PBEsol run on AlPtRhRu in F-43m, No. 216, on the lattice of RuPtNiAl (remark: doubtful: the average over energy may be far from the value at the Fermi level itself, and can even change the other way) finished: density of electronic states g(E) within roughly 0.2 eV on either side of the Fermi level = 1.347 states/eV per atom
PBEsol run on Co3Ir2Si5 in P4/mmm, No. 123 finished: density of electronic states g(E) within roughly 0.2 eV on either side of the Fermi level = 0.707 states/eV per atom, spin polarization near E_F = -21.60 %, maximum atom-resolved spin moment = 0.246 μB
LDA run on C4H8N10O8 in P-1, No. 2, at 3 GPa finished: mean atomic volume = 8.0 Å³ per atom [experiment: C4H8N10O8 (P-1) at ambient pressure: volume 9.79 Å³/atom (296 K, diffraction)]
PBEsol run on In3NbO7 in C222_1, No. 20 finished: hole effective mass m_h* harmonically averaged over directions = 1.499 m_0
rev-vdW-DF2 run on Se3Te2 in Cc, No. 9, +3.6% biaxial strain in the (001) plane finished: cell parameter a = 9.061 angstrom, unit cell dimension b = 14.20 angstrom, c = 6.611 angstrom, mass per unit volume = 4.453 g/cm^3, average distance from each atom to its closest neighbor = 2.515 angstrom, shortest bond length from Se to its first coordination sphere = 2.445 angstrom
PBEsol run on CdIn2O6Si in R3, No. 146, +3% uniaxial strain along [0001] (remark: doubtful) finished: hole effective mass m_h* harmonically averaged over directions = 2.251 m_0
GLLB-SC run on ScPS4 in P-1 finished: hole effective mass m_h* harmonically averaged over directions = 1.299 m_0
r²SCAN run on Li7Ni3 in C2/m, No. 12 finished: mass per unit volume = 2.902 g/cm^3, average distance from each atom to its closest neighbor = 2.449 angstrom, cell parameter a = 12.03 angstrom, unit cell dimension b = 4.359 angstrom, c = 5.119 angstrom, β (conventional cell) = 106.7 °
SG4 run on ordered ScNbFeSi0.5Ge1.5 in Cm, No. 8, +1.5% biaxial strain in the (100) plane finished: density of electronic states g(E) within roughly 0.2 eV on either side of the Fermi level = 0.723 states/eV per atom
rMGGAC run on AsB2Sb in P-4m2, No. 115 finished: electron band mass = 0.34 m_0
PBEsol run on CoPdRu2 in P4/mmm, No. 123 finished: uniaxial magnetocrystalline anisotropy constant K_u (positive for easy axis) = -0.230 MJ/m³, M_orb for the most magnetic atomic species = 0.033 μB, Poisson's ratio (Hill) = 0.285, longitudinal sound velocity v_l (polycrystalline) = 6.298 km s⁻¹, S-wave velocity of the polycrystalline material = 3.452 km s⁻¹, Debye temperature from elastic constants = 489.4 K
HSE03 run on Fe2MnPd2Pt in P4mm, No. 99 finished: theoretical VBM–CBM gap = 0.00 eV
HSE06 run on ordered Rb0.5K0.5C in P-1, No. 2 finished: formation energy = 0.29 eV/atom
HSE06 run on ordered Cs0.75Na0.25Te in Immm, No. 71, -0.8% uniaxial strain along [001] finished: cell parameter a = 5.887 angstrom, unit cell dimension b = 6.608 angstrom, c = 20.43 angstrom, mass per unit volume = 3.894 g/cm^3, average distance from each atom to its closest neighbor = 3.254 angstrom, shortest bond length from Cs to its first coordination sphere = 3.880 angstrom
PBEsol run on AgPt in P4/mmm, No. 123 finished: reflectance at 589 nm = 66.62 %, refractive index at 589 nm = 1.988, Im(ñ) at 589 nm = 3.860, refractive index at 193 nm = 1.342, Im(ñ) at 193 nm = 1.429
r2SCAN+D3(BJ) run on SSe3Te2Zr3 in P3m1, No. 156, -2.4% biaxial strain in the (0001) plane finished: cell parameter a = 3.729 angstrom, c = 19.27 angstrom, mass per unit volume = 5.708 g/cm^3, average distance from each atom to its closest neighbor = 2.690 angstrom, shortest bond length from S to its first coordination sphere = 2.565 angstrom, d_max from S to its first coordination shell = 2.565 angstrom